At the DFT (r2SCAN) level, the (100) surface of IrNiGaBi [Pmn21] (5.9 Å film) shows a density of states within about 0.2 eV of the Fermi level of 0.613 states/eV per atom.

According to DFT (r2SCAN), trigonal ordered Cd₀.₇₅Zn₀.₂₅S₀.₇₅Se₀.₂₅ [P3m1, trigonal] has a calculated widest gap near the Fermi level of 1.542 eV and a calculated gap between filled and empty levels of 1.542 eV.

At the PET-MAD-S 1.6 (machine-learned potential) level, a neutral silicon-site vacancy (next to 9 Si, 2 Ti and 3 Zr) in orthorhombic ordered Zr₀.₅Ti₀.₅Si₂ [F222, orthorhombic] (36-atom simulation cell, with respect to the elemental phases) shows a formation energy of 1.77 eV.

At the PET-OMAD-S (machine-learned potential) level, monoclinic ordered Cd₀.₅Hg₀.₅Te₀.₂₅S₀.₂₅Se₀.₅ [Pm, monoclinic] shows an energy of mixing from CdHgSSe and CdHgTeSe in the R3m structure of 8.354 meV/atom.

According to GFN1-xTB (tight binding), substitutional niobium on the tungsten site in hexagonal WTiSe₄ [P6̄m2, hexagonal] (1 in every 4 substituted) (remark: doubtful: it relaxed to a cell whose proportions differ from the given one's by over 8%) has a density of states within about 0.4 eV of the Fermi level of 0.782 states/eV per atom.

According to PET-MAD-S 1.6 (machine-learned potential), monoclinic Cs₂HfS₃ [P2₁/m, monoclinic] has a shear modulus (Hill average) of 10.79 GPa and a Young's modulus (Hill average) of 29.18 GPa.

At the DFT-PBE level, a slab model of the (0001) surface of Ti₃In (thickness ~7 Å, Ga replacing the outermost In atoms) shows a density of states within about 0.2 eV of the Fermi level of 1.424 states/eV per atom, a spin polarisation near the Fermi level of 26.69 % and a largest spin moment on one atom of 0.772 μB.

According to DFT-PBEsol, tetragonal Si₂CGe [P4̄m2, tetragonal] has a density of states within about 0.4 eV of the Fermi level of 0.145 states/eV per atom.

According to DFT (LDA), a neutral Si-on-C antisite (site 1 of 2) in 4H-SiC [P63mc] (32-atom cell, C-rich) (remark: doubtful: it includes the strain energy of another functional's geometry) has a formation energy of 4.62 eV.

According to SCAN, the (11-20) surface of Cd2SSe [P3m1] (8.4 Å film) has a calculated smallest direct gap of 2.098 eV.

According to LDA (VWN), the (111) surface plane of cubic PdAl₂ [Fm3̄m, cubic] (10.3 Å thin film) (remark: doubtful: it includes the strain energy of another functional's geometry) has a surface energy of 1.24 J/m².

At the PBE+D3(BJ) level, a sheet of Hf2Se3S [Cm] (3 layers) shows an ionization energy of 5.56 eV.

At the DFT (LDA) level, the (112̄0) surface plane of rhombohedral HgGeSb₂ [R3m, rhombohedral] (4.5 Å thin film) shows an electron affinity of 4.52 eV.

According to DFT-PBE, substitutional indium on the tin site in trigonal ordered Sn₀.₂Si₀.₈C [P3m1, trigonal] (1 in every 4 substituted) has a calculated widest gap near the Fermi level of 0.853 eV and a calculated gap between filled and empty levels of 0.000 eV.

According to PBE+D3(BJ), WMo3S4Se4 [P3m1] has a lattice constant a of 3.212 Å and a lattice constant c of 24.85 Å.

According to PET-OMat-S (machine-learned potential), orthorhombic NbMoPd₂Si₂ [Pmn2₁, orthorhombic] has a volume of 14.9 Å³ per atom.

At the RPBE+D3+SOC level, a slab model of the (0001) surface of Ag (thickness ~10 Å, In replacing the outermost Ag atoms) (remark: doubtful) shows a density of states within about 0.2 eV of the Fermi level of 0.378 states/eV per atom.

According to DFT (r2SCAN), BiOI [Pnma] has an electron effective mass of 0.53 electron masses.

According to hybrid DFT (HSE06), the (110) surface plane of chalcopyrite CuInSe₂ (8.3 Å thin film) has a calculated band gap of 1.49 eV. Experimentally, bulk CuInSe2 (chalcopyrite, I-42d) has a band gap of 1.04 eV (single crystal, 300 K, spectroscopic ellipsometry).

At the RPBE level, the (101) surface plane of tetragonal SrCo₂As₂ [I4/mmm, tetragonal] (7.5 Å thin film) shows a work function of 3.86 eV.

At the PBE0@PBE level, a freestanding sheet of monoclinic Mg₂SnBr₆ [C2/m, monoclinic] (2 monolayers) shows a calculated smallest direct gap of 4.519 eV.

At the DFT-PBEsol level, the (010) surface plane of orthorhombic Ta₂VC₃ [Immm, orthorhombic] (6.5 Å thin film) shows a mean distance to the nearest neighbour of 2.099 Å, a distance between the film's outermost nuclei of 4.499 Å and a shortest distance between two atoms of 1.973 Å.

At the DFT-PBE level, the (001) surface plane of orthorhombic NbPS [Immm, orthorhombic] (6.0 Å thin film) shows a work function of 5.06 eV.

According to DFT (r2SCAN), a neutral N vacancy in rock-salt ScN [Fm-3m] (32-atom cell) has a density of states within about 0.4 eV of the Fermi level of 0.105 states/eV per atom.